Calculated properties

LaMg in Cmcm, on the lattice of LaIn; MACE-MPA-0 (machine-learned potential) (remark: without LO-TO splitting); highest optical phonon frequency at Γ: 241 cm-1
MgAlGaO$_{4}$ in Imma, No. 74; B1WC; calculated E$_{gap}$: 5.63 eV
AgCd$_{2}$AlS$_{4}$ in I$\bar{4}$2m, No. 121; PET-OMat-S+D3(BJ) (machine-learned potential); wavenumber of the lowest-lying optical phonon at the Brillouin zone centre (negative if imaginary): 35.29 cm-1
ilmenite (TiFeO$_{3}$); HSE06; net spin moment: 0.80 μB/atom
Be$_{8}$SeO$_{7}$ in P3m1, No. 156; LDA; hole conductivity effective mass (directional harmonic mean): 0.758 m0
Ta$_{2}$AlSn$_{3}$ in Fmm2, No. 42; vdW-DF-cx; density of states within about 0.4 eV of the Fermi energy: 0.532 states/eV per atom
CuAl4 in I4/mmm; PBEsol (remark: without LO-TO splitting); highest optical phonon frequency at Γ: 317 cm-1
Nb4ZnC2P in P-6m2; PBEsol; wavenumber of the lowest-lying optical phonon at the Brillouin zone centre (negative if imaginary): 101.5 cm-1; phonon contribution to the basal-plane electrical resistivity at 300 K: 27.35 μΩ cm; phonon contribution to the c-axis resistivity at 300 K: 28.04 μΩ cm; total EPC strength λ: 0.261; mean free path of electrons at 300 K: 8.664 nm
Ga$_{2}$S$_{3}$ in Imm2, No. 44, +0.5% equibiaxial strain in (001); PBEsol on HSE06 bands+SOC; one-third of the trace of the electron mobility tensor at 300 K: 222.2 cm2/V·s; average in-plane electron mobility at 300 K (strain plane): 217.5 cm2/V·s; μ$_{e}$ at 300 K (⊥ strained plane): 231.5 cm2/V·s; 300 K hole mobility μ$_{p}$, avg. over crystal directions: 12.33 cm2/V·s; ⟨μ$_{h}$⟩ in the strained plane (300 K): 15.06 cm2/V·s; p-type carrier mobility at 300 K, perpendicular to the plane of applied strain: 6.865 cm2/V·s; vs measured: Ga2S3 (β, P63mc): electron mobility 30 cm²/(V s) (300 K, n-type)
VCu$_{3}$ in Fm$\bar{3}$m, No. 225; r2SCAN; ρ: 8.428 g/cm3; mean distance to the closest neighbouring atom: 2.491 Å; lattice parameter a: 5.753 Å; ⟨d$_{NN}$⟩ (Cu site, 12-fold coordination): 2.619 Å
KInS$_{2}$ in I$\bar{4}$m2, No. 119; PET-OMAD-S (machine-learned potential); volume per atom: 25.5 Å³ per atom; vs measured: KInS2 (C2/c): volume 27.91 Å³/atom (diffraction)
C54 TiSi2 in Fddd, +1.2% uniaxial strain along [100]; HSE06; calculated E$_{gap}$: 0.00 eV; vs measured: unstrained TiSi2 (Fddd): band gap 0 eV (a metal, no gap)
SrLaGa$_{4}$ in I$\bar{4}$m2, No. 119; r2SCAN; E$_{f}$: -0.66 eV per atom
LaAgCdAs2 in P3m1; PET-OMat-S (machine-learned potential); wavenumber of the lowest-lying optical phonon at the Brillouin zone centre (negative if imaginary): 55.95 cm-1
Sc$_{2}$AgZn in P4/mmm, No. 123; r2SCAN; ρ(300 K): 27.0 μΩ cm
TiNbMoPt in F$\bar{4}$3m, No. 216; PBEsol; volume per atom: 15.7 Å³ per atom